Computed values

We ran r2SCAN+U+rVV10 on Br2IW (Cmcm, orthorhombic) and found that its mean atomic volume is 32.5 A^3/atom. When Sr2Al2O5 (Ima2) is calculated with r²SCAN, the modulus of rigidity is 64 GPa and the modulus of elasticity is 166 GPa. We ran GGA-PBE on MgPt2SnY (P3m1, trigonal) and found that its mean atomic volume is 21.7 A^3/atom. When 2H-BaMnO3 (P63/mmc) is calculated with r²SCAN, the largest atomic magnetic moment is 2.39 μB, the magnetisation μ0M is 0.00 T and the E(lowest non-FM order) − E(FM) is -160 meV per magnetic atom. Experiment gives BaMnO3 (P63/mmc) an ordered moment of 1.31 μB (for Mn, 1.7 K, neutron powder diffraction). We ran r²SCAN on SbSr (P63/mmc, hexagonal) and found that its mean atomic volume is 37.4 A^3/atom. We ran r²SCAN on CaCdMg3Te5 (R3m, rhombohedral) and found that its ρ_calc is 3.98 g/cc, its decomposition energy (negative if stable) is 75 meV per atom and its cohesive energy Ec is 3.02 eV per atom. We ran r²SCAN on AlCrSi2 (P42/mnm, tetragonal) and found that its mean atomic volume is 14.8 A^3/atom. We ran r2SCAN+rVV10 on Au3Nd3Sb4 (I-43d, cubic) and found that its bulk elastic modulus is 87 GPa. We ran r²SCAN on Ir3Si5Y2 (Ibam, orthorhombic) and found that its decomposition energy (negative if stable) is -43 meV per atom and its density of states at the Fermi level is 0.33 per eV per atom. When HfN2Zn (P63mc, hexagonal) is calculated with r²SCAN, the E_f is -1.17 eV per atom. When Cs2O3V (Cmcm, orthorhombic) is calculated with r2SCAN+U (remark: the magnetic order is undecided), the total magnetic moment per atom is 0.17 Bohr magnetons per atom. When As2BaCu2 (I4/mmm, tetragonal) is calculated with DFT-LDA, the E_f is -0.56 eV per atom. When Cl6CuRb2V (C2/m, monoclinic) is calculated with r2SCAN+rVV10, the total magnetic moment per atom is 0.00 Bohr magnetons per atom. When In2PtSr (Cmcm, orthorhombic) is calculated with r²SCAN, the ρ_calc is 8.65 g/cc, the decomposition energy (negative if stable) is -33 meV per atom, the cohesive energy Ec is 3.87 eV per atom and the density of states at the Fermi level is 0.41 per eV per atom. We ran r2SCAN+D3 on Cl4La3O4Sb (P4mm, tetragonal) and found that its mean atomic volume is 18.9 A^3/atom. When Br6TcV (P42/m, tetragonal) is calculated with r2SCAN+U+rVV10, the mean atomic volume is 29.8 A^3/atom.